FeSi-type ruthenium monosilicide by HSE06 -> theoretical largest gap near E$_{F}$ 0.657 eV, theoretical energy gap between occupied and unoccupied states 0.657 eV [observed: band gap 0.26 eV (electrical transport)]
Zn6S5Se (P3m1), P substituting for S (site 5 of 5), 1 in 20 by PBEsol (remark: doubtful: the moment doesn't fit the electron count, so bands are partly filled on this k-mesh) -> theoretical largest gap near E$_{F}$ 1.569 eV, theoretical energy gap between occupied and unoccupied states 0.000 eV
CuPt-ordered InGaP$_{2}$ (R3m, rhombohedral), Si$_\text{In}$, 1 in 7 by PBE+D3(BJ) -> theoretical largest gap near E$_{F}$ 1.049 eV, theoretical energy gap between occupied and unoccupied states 0.000 eV [observed: undoped Ga0.5In0.5P (CuPt-ordered, R3m): band gap 1.85 eV (298 K, ordered alloy, smallest gap observed)]
ScAl2N3 (Immm), neutral Al vacancy, 30-atom cell by LAK (remark: doubtful: the moment doesn't fit the electron count, so bands are partly filled on this k-mesh) -> theoretical largest gap near E$_{F}$ 1.927 eV, theoretical energy gap between occupied and unoccupied states 0.000 eV
InGaAlAs3 (Imm2), neutral As vacancy (next to 2 Al and 2 In), 30-atom cell by LDA -> theoretical largest gap near E$_{F}$ 0.636 eV, theoretical energy gap between occupied and unoccupied states 0.000 eV
rhombohedral ScIn$_{5}$N$_{6}$ (R3, rhombohedral) by optB86b-vdW -> theoretical largest gap near E$_{F}$ 0.584 eV, theoretical energy gap between occupied and unoccupied states 0.584 eV
trigonal Cd$_{3}$Zn$_{3}$S$_{5}$Se (P3m1, trigonal), V$_\text{Cd}^{0}$ (site 2 of 3), 36-atom cell by HSE06 (remark: doubtful: the moment doesn't fit the electron count, so bands are partly filled on this k-mesh) -> theoretical largest gap near E$_{F}$ 1.978 eV, theoretical energy gap between occupied and unoccupied states 0.000 eV, net spin magnetisation per cell 0.502 μ_B, maximum spin magnetic moment on a single atom 0.123 μ_B
trigonal CdZnTe$_{2}$ (P3m1, trigonal), In$_\text{Cd}$ (site 2 of 3), 16.7% In by PBE -> theoretical largest gap near E$_{F}$ 0.201 eV, theoretical energy gap between occupied and unoccupied states 0.000 eV
cubic antiperovskite Na$_{3}$OCl, S$_\text{Cl}$, 1 in 8 by PBE -> theoretical largest gap near E$_{F}$ 2.323 eV, theoretical energy gap between occupied and unoccupied states 0.000 eV
monoclinic Mg$_{7}$ZnO$_{8}$ (P2/m, monoclinic), Cl$_\text{O}$ (site 4 of 4), 12.5% Cl by LDA -> theoretical largest gap near E$_{F}$ 0.713 eV, theoretical energy gap between occupied and unoccupied states 0.000 eV
triclinic In$_{5}$GaP$_{4}$As$_{2}$ (P1, triclinic) by PBEsol -> theoretical largest gap near E$_{F}$ 0.268 eV, theoretical energy gap between occupied and unoccupied states 0.268 eV
orthorhombic Na$_{2}$Si$_{2}$Se$_{5}$ (Cmcm, orthorhombic), V$_\text{Si}^{0}$ (site 1 of 2), 36-atom cell by HSE06 -> theoretical largest gap near E$_{F}$ 2.097 eV, theoretical energy gap between occupied and unoccupied states 2.097 eV
trigonal BeCdSeTe (P3m1, trigonal), Sb$_\text{Se}$, 11.1% Sb by r2SCAN (remark: doubtful: the cells may be in different spin or electronic states, so their differences needn't come from the stated change) -> theoretical largest gap near E$_{F}$ 1.279 eV
monoclinic Mo$_{3}$SSe$_{4}$Te (Cm, monoclinic), P$_\text{Se}$ (site 1 of 4), 1 in 12 by HSE06 -> theoretical largest gap near E$_{F}$ 0.698 eV, theoretical energy gap between occupied and unoccupied states 0.000 eV
cubic rubidium cadmium fluoride (Pm$\bar{3}$m, cubic) by LDA -> theoretical largest gap near E$_{F}$ 2.811 eV, theoretical energy gap between occupied and unoccupied states 2.811 eV
CaMgAsBr (Pmm2), neutral Mg vacancy, 32-atom cell by LDA -> theoretical largest gap near E$_{F}$ 0.775 eV, theoretical energy gap between occupied and unoccupied states 0.040 eV